With GW (G0W0@LDA), we obtain for rock-salt NaBr in Fm-3m (+2% uniaxial strain along [001], other dimensions held) a calculated band gap of 6.48 eV. When unstrained NaBr (NaCl structure, Fm-3m) is measured, the band gap is 7.5 eV (approximate value).
Calculations on Al2SbP in P3m1, trigonal with HSE06 yield a calculated band gap of 0.84 eV.
Calculations on TiSiO4 in F-43m with rigid-ion Morse (force field) yield a wavenumber of the lowest-lying optical phonon at the Brillouin zone centre (negative if imaginary) of 80.26 cm^-1.
Calculations on calcium carbide in I4/mmm, tetragonal (biaxially strained by +2.4% in the (100) plane) with r²SCAN (remark: without LO-TO splitting) yield an ω_max(Γ) of 1889 cm^-1. When unstrained CaC2 (I4/mmm) is measured, the highest zone-centre phonon is 1860 cm⁻¹ (powder).